At the DFT-LDA level, the (10-10) face of In5 Pt1 Y3 in P-62m (12.8-Å-thick slab) shows a density of states within about 0.2 eV of the Fermi level of 0.540 states/eV per atom. At the HSE06 hybrid DFT level, B1 C1 Nb1 in P-6m2 shows a bulk modulus of 304 GPa. According to HSE06 hybrid DFT, chalcopyrite zinc silicon phosphide has a calculated widest gap near the Fermi level of 2.008 eV and a calculated gap between filled and empty levels of 2.008 eV. In the lab, it shows a band gap of 2.1 eV (chalcopyrite). At the GGA-PBEsol level, Ca2 Cu4 Mg1 in I4/mcm shows a density of states within about 0.4 eV of the Fermi level of 0.465 states/eV per atom. According to r²SCAN+rVV10, C3 Co1 N2 P1 Sr3 in Pm has a mean electron effective mass of 1.04 m_e. At the r2SCAN meta-GGA level, the (110) face of Ir1 O4 Ru1 in I4<sub>1</sub>md (4.5-Å-thick slab) shows a work function of 5.8 eV. According to r²SCAN+SOC, Al6 Ir1 Si2 in P-62m has a density of states within about 0.2 eV of the Fermi level of 0.183 states/eV per atom. According to r²SCAN+rVV10, the (100) surface of FeTi2Si2 in P4/mbm (12.0 Å film) (remark: doubtful) has a net magnetic moment of 0.3 μB/atom. According to optB88-vdW, a neutral gallium-on-indium antisite (GaIn) in Al3 Ga4 In1 N8 in Pm (64-atom host supercell) has a calculated widest gap near the Fermi level of 2.165 eV and a calculated gap between filled and empty levels of 2.165 eV. At the r2SCAN meta-GGA level, a neutral Sb-on-Tl antisite in TlInSb4 in P6/mmm (36-atom cell, from the pure elements) (remark: doubtful) shows a formation energy of 1.2 eV. At the TPSS level, cubic tin dioxide in Pa-3 (remark: doubtful) shows an extinction coefficient at 589 nm of 0.182. At the optPBE-vdW level, the (110) face of Co1 Mn2 Sn1 in F-43m (4.2-Å-thick slab) (remark: doubtful: the cells may be in different spin or electronic states, so their differences needn't come from the stated change) shows a density of states within about 0.2 eV of the Fermi level of 0.912 states/eV per atom, a spin polarisation near the Fermi level of -29.42 % and a largest spin moment on one atom of 3.620 μB. At the r2SCAN meta-GGA level, Ni2 Pt1 in Cmcm shows a net magnetic moment of 0.7 μB/atom. According to rev-vdW-DF2, Hf5 N6 Nb1 in R32 has a density of states within about 0.4 eV of the Fermi level of 0.284 states/eV per atom. According to r²SCAN+rVV10, substitutional scandium on the bismuth site (ScBi) in rhombohedral bismuth telluride in R-3m (1 out of 14) has a substitution energy of -2.8 eV. According to HSE06 hybrid DFT, the (11-20) face of Bi1 Sb1 Sn1 Zn1 in R3m (4.5-Å-thick slab) (remark: doubtful: this k-mesh is coarse for a metal) has an electron affinity of 4.0 eV. At the HSE06 hybrid DFT level, the (100) face of At1 Ba1 H1 in P4/nmm (11.8-Å-thick slab) shows an electron affinity of 1.5 eV. According to DFT-LDA, Ag1 Al4 Cu1 Ni6 in I4/mmm has a calculated band gap of 0.0 eV. According to HSE06 hybrid DFT, the (110) face of Ga1 Ir2 Ti8 in C2/m (12.3-Å-thick slab) (remark: doubtful: it includes the strain energy of another functional's geometry) has a surface energy of 2.1 J/m2. At the GGA-PBEsol level, substitutional aluminum on the germanium site (AlGe) (site 2 of 5) in Ge5 Si1 in P2<sub>1</sub> (1 out of 20) shows a substitution energy of 0.4 eV. At the r2SCAN meta-GGA level, ordered Cs<sub>0.25</sub>Rb<sub>0.75</sub>Hg in P1 shows a density of 5.591 g/cm³, a mean distance to the nearest neighbour of 3.379 Å, a lattice constant a of 6.992 Å, a lattice constant b of 7.367 Å, a lattice constant c of 7.477 Å and a mean distance from Cs to its 13 nearest neighbours of 4.165 Å. According to DFT-LDA, a neutral magnesium-site vacancy (VMg) in Cu1 Mg1 Si1 in P31m (27-atom supercell, referenced to the pure elements) (remark: doubtful: it includes the strain energy of another functional's geometry) has a formation energy of 1.4 eV. According to HSE06 hybrid DFT, the (001) face of bismuth oxyselenide in C2/c (5.7-Å-thick slab) has a surface energy of 0.3 J/m2. At the r²SCAN+D3(BJ)-ATM level, the (100) face of Ba1 Ga2 Ge2 in I4/mmm (13.4-Å-thick slab) shows a work function of 3.8 eV. At the r²SCAN+rVV10 level, substitutional silver on the copper site (AgCu) in cupric oxide in P4<sub>2</sub>/mmc (1 out of 16) (remark: doubtful: it includes the strain energy of another functional's geometry) shows a substitution energy of 1.1 eV. At the HSE06 hybrid DFT level, the (001) surface of CrIr2 in Cmcm (6.4 Å film) shows a density of states within about 0.2 eV of the Fermi level of 0.552 states/eV per atom. At the HISS level, the (010) face of antimony selenide in P2<sub>1</sub>/m (8.0-Å-thick slab) shows an ionization energy of 5.7 eV. Experimentally, Sb2Se3 (orthorhombic, Pbnm setting, Pnma) has an ionisation energy of 5.13 eV ((100) face, XPS valence band edge and secondary electron cut-off). At the DFT-LDA level, the (100) surface of Ca4BiTe2I in I4/mmm (6.3 Å film) (remark: doubtful: it includes the strain energy of another functional's geometry) shows a surface energy of 0.4 J/m2. At the DFT-LDA level, the (100) face of Ca4 N1 Sb2 in I4/mmm (4.7-Å-thick slab) (remark: doubtful) shows a density of states within about 0.2 eV of the Fermi level of 1.099 states/eV per atom. According to SCAN+rVV10, the (001) surface of Ba2In2O5 in C2/m (11.9 Å film) has a calculated smallest direct gap of 1.626 eV. Experiment gives Ba2In2O5 (Ima2) an optical gap of 2.94 eV (at an unstated temperature, by diffuse reflectance spectroscopy, on a polycrystal). According to r2SCAN meta-GGA, a neutral gold-on-barium antisite (AuBa) in As3 Au5 Ba2 in P-4m2 (30-atom host supercell) has a density of states within about 0.4 eV of the Fermi level of 0.257 states/eV per atom. At the DFT-LDA level, the (010) face of ordered In<sub>0.25</sub>Al<sub>0.75</sub>P in Cm (3.9-Å-thick slab) shows an ionization energy of 6.0 eV.